DFT results

| formula | symmetry | system | method | remark | result | expt. |
|---|---|---|---|---|---|---|
| HfVSn | I4/mmm | - | PBEsol | - | density of states within about 0.4 eV of the Fermi level 0.674 states/eV per atom | - |
| Zr2PtPdSi2 | P-6m2 | - | LDA | - | density of states within about 0.2 eV of the Fermi level 0.768 states/eV per atom | - |
| Rh5Ni | P4/mmm | - | HSE06 | - | energy of formation 0.05 eV/atom | - |
| hcp aluminium | P63/mmc | +0.8% [0001] uniaxial strain | LDA | without LO-TO splitting | top optical phonon 310 cm-1 | - |
| Nb6RuAu | Pm-3 | - | BLYP | - | calculated band gap 0.00 eV | - |
| CsRbTl2Hg2S4 | P2 | - | HSE06 | - | mean electron mass 0.52 m_e | - |
| silver aluminium telluride | I-42d | under 4 GPa pressure | PET-MAD-S 1.6+D3(BJ) (machine-learned potential) | - | volume 28.1 Å³/atom | AgAlTe2 (I-42d) at ambient pressure: volume 29.31 Å³/atom (diffraction) |
| TiVGe | P4/nmm | - | mBEEF | - | density of states within about 0.2 eV of the Fermi level 0.516 states/eV per atom | - |
| Nb8In | Fmmm | - | r²SCAN | without LO-TO splitting | top optical phonon 226 cm-1 | - |
| Pb2ZnO2Cl2 | C2/m | - | HSE06 | - | calculated smallest direct gap 3.666 eV | - |
| ZrSn2S2Se4 | P3m1 | - | rVV10 | - | volume 25.7 Å³/atom | - |
| CdAlSbS | R3m | - | r²SCAN | - | elastic constant C13 33.26 GPa; elastic constant C33 106.2 GPa; elastic constant C44 20.98 GPa; Poisson's ratio (Hill average) 0.304; longitudinal speed of sound in a polycrystal 4.477 km/s; transverse speed of sound in a polycrystal 2.375 km/s | - |
| BaAg2As2 | I4/mmm | - | r2SCAN-L | - | energy of formation -0.54 eV/atom | - |
| ScTiZn | P4/nmm | - | r²SCAN | - | resistivity times mean free path, ρλ (along c) 50.84 10⁻¹⁶ Ω m² | - |
| Ta3PdZn2 | P4/mmm | - | vdW-DF2 | - | density of states within about 0.4 eV of the Fermi level 0.959 states/eV per atom | - |
| Pb3Si4Ge7 | R3m | - | PBEsol | - | density of states within about 0.4 eV of the Fermi level 0.197 states/eV per atom; shear modulus (Hill average) 29.06 GPa; Young's modulus (Hill average) 74.41 GPa; elastic constant C11 97.66 GPa; elastic constant C12 37.34 GPa; elastic constant C13 32.17 GPa | - |
| Rb2PdF5 | P4/mmm | under 7.5 GPa pressure | PBEsol | - | lowest optical phonon at the zone centre (negative if imaginary) 75.47 cm⁻¹ | - |
| Y4AsP2Se | P2/m | under biaxial strain of +1.5% in the (001) plane, other dimensions fixed | r²SCAN | - | mean distance to the nearest neighbour 2.862 Å; shortest distance from Se to its first shell of neighbours 2.958 Å; longest distance from Se to its first shell of neighbours 2.968 Å | - |
| MgCdS2 | I-42d | - | MS2 | doubtful: it includes the strain energy of another functional's geometry | energy of formation -1.09 eV/atom | - |
| LaYCN2O2 | P3m1 | under 5 GPa pressure | SevenNet-l3i5 (machine-learned potential) | - | volume 14.9 Å³/atom | - |
| 8H-carborundum | - | +3% [1-100] uniaxial strain | mTASK | - | calculated band gap 2.31 eV | unstrained SiC (8H, P63mc): band gap 2.86 eV (indirect, exciton gap) |
| Zn2VO4 | Fd-3m | - | PBEsol | - | net moment 0.14 μB/atom | - |
| Sc6Ir3Ni2Pd | Cmmm | - | HSE06 | - | volume 16.5 Å³/atom | - |
| V4FeW3 | Im-3m | +1.8% [110]/[001] shear strain | HSE06 | without LO-TO splitting | top optical phonon 333 cm-1 | - |
| molybdenum monophosphide | P-6m2 | (11-20) in-plane biaxial strain of +1% | r2SCAN+rVV10 | - | volume 14.5 Å³/atom | unstrained MoP (P-6m2): volume 14.35 Å³/atom (diffraction) |
| W2IrPt | P4/mmm | - | PBEsol | - | bulk modulus 349 GPa | - |
| HgZn2Se3 | Cc | - | LDA | - | volume 24.3 Å³/atom | - |
| Sr4CdAg3In4 | Pm | - | PBEsol | - | longitudinal speed of sound in a polycrystal 3.371 km/s; transverse speed of sound in a polycrystal 1.807 km/s; elastic Debye temperature 200.5 K | - |
| Sr2Ca2Cd2As2SbP | Cm | - | PBEsol | doubtful | mean electronic relative permittivity 11.19; long-wavelength refractive index (mean over directions) 3.345 | - |
| Tl2SCl6 | Immm | cell parameters taken from K2SCl6 | HISS | without LO-TO splitting | top optical phonon 335 cm-1 | - |
| Zn2SnSiP4 | I-4 | - | r²SCAN | without LO-TO splitting | top optical phonon 458 cm-1 | - |
| HfTeH2 | R3m | - | PET-OMAD-S (machine-learned potential) | - | elastic constant C44 58.47 GPa; Poisson's ratio (Hill average) 0.171; longitudinal speed of sound in a polycrystal 4.474 km/s; transverse speed of sound in a polycrystal 2.818 km/s; elastic Debye temperature 390.2 K | - |